First-principles data

Q: What does r²SCAN give for K3SiO3(NH2) in P-1?
A: The ΔEf is -1.71 eV/atom.

Task: estimate the r²SCAN result for LiSbTeO6 in R3.
Answer: V/N 11.0 A^3/atom

Q: What does r²SCAN give for Sr2Zn5Ga3 in P4mm?
A: The average energy of a set of vacancies is 1.31 eV.

Q: What does r²SCAN give for TiMoN2 in Pmmn?
A: The elongation of the equilibrium crystal shape is 1.26, the flatness of the Wulff polyhedron is 1.04, the Wulff area ratio A_{hkl}/A_total for the dominant form is 53 %, the mean specific surface energy of the Wulff polyhedron is 2.312 J/m², the nanoparticle formation energy (size 5 nm) is -1.014 eV/atom and the ECS sphericity is 0.93.

Q: What does the study of adsorption in HSE06+D4 (starting from r²SCAN+rVV10's structures) give for the (110) surface of Ag3Zn4F12 in Im-3?
A: The energy of adsorption of hydrogen from D4-corrected HSE06 is -1.85 eV.

Q: What does HSE06 give for SmCrO4Cl in C2/m (remark: 4f levels left out)?
A: The computed bandgap is 2.59 eV.

Task: estimate the r²SCAN result for the (101) surface of LaCo3Si2 in Imma (no spin).
Answer: workfunction 3.86 eV

Q: What does r²SCAN give for MgSbF5(001) surface in Pnma?
A: The surface formation energy is 0.23 J/m².

Task: estimate the HSE06 result for γ-Cu3SbS3.
Answer: V/N 20.0 A^3/atom
Measurements on Cu3SbS3 (I-43m) find a volume of 19.51 Å³/atom (diffraction).

Task: estimate the r²SCAN0 result for Ba8Zr7TaO24 in Pm-3m.
Answer: site magnetic moment (max.) 0.15 μB and net magnetization 0.02 T

Task: estimate the r²SCAN result for Zr3Ga2(001) surface in P4/mbm (slab: large).
Answer: meta-GGA (r2SCAN) adsorption energy for *H -1.05 eV

Task: estimate the r²SCAN result for polonium dioxide(211) surface in Fm-3m (remark: perhaps lowered by a distortion).
Answer: surface formation energy 0.60 J/m²

Q: What does HSE06+D3 give for Ag2CdSiS4 in I-42m?
A: The computed smallest direct gap is 2.37 eV, the computed band gap in the presence of spin-orbit coupling is 2.22 eV, the ρ_calc is 4.68 g/cm³ and the energy relative to competing phases is 14 meV atom⁻¹.
As measured, Ag2CdSiS4 (Pmn21) has a band gap of 2.56 eV (powder, diffuse reflectance).

Q: What does r²SCAN+D4 give for Bi4Se3S3 in Pmc21?
A: The exfoliation energy per unit area is 27.2 meV/Å², the IP of the freestanding monolayer is 5.963 eV, the net sheet magnetisation of a free-standing layer is 0 μB per nm², the computed smallest direct bandgap minus fundamental bandgap of an isolated layer is 0.04 eV and the computed band gap shift of the free-standing single layer relative to the bulk is 0.15 eV.

Q: What does r²SCAN give for SrTiSi2O7 in Cmcm?
A: The magnetic moment per atom is 0.00 μB per atom.

Q: What does HSE06+D3 give for Sc3BO6 in Pnma?
A: The V/N is 10.6 A^3/atom.

Q: What does r²SCAN+rVV10 give for Ag2HgSiTe2Se2 in C2?
A: The ρ_calc is 6.44 g/cm³, the energy relative to competing phases is 67 meV atom⁻¹ and the E_coh is 2.98 eV/atom.

Task: estimate the r²SCAN+rVV10 result for thallium gallium telluride in I4/mcm.
Answer: ΔE for the lowest-energy site swap of two unlike atoms 1.68 eV

Task: estimate the r²SCAN+rVV10 result for silver thiophosphate(110) surface in Pmn21 (remark: perhaps lowered by a distortion).
Answer: surface formation energy 0.34 J/m²

Task: estimate the HSE06 result for Cu3NbTe2Se2 in Cmm2.
Answer: computed smallest direct gap 2.12 eV

Task: estimate the r²SCAN result for K2Na5 in R-3m.
Answer: bulk modulus K 6 GPa

Task: estimate the r²SCAN result for Sc4Mg3Cu in Im-3m.
Answer: ΔEf -0.03 eV/atom

Task: estimate the r²SCAN result for LaCu3Si2 in C2/m.
Answer: elastic shear modulus 55 GPa and modulus of elasticity in tension 142 GPa

Task: estimate the r²SCAN result for Fe2AlSi(210) surface in Pm-3m.
Answer: surface formation energy 2.09 J/m²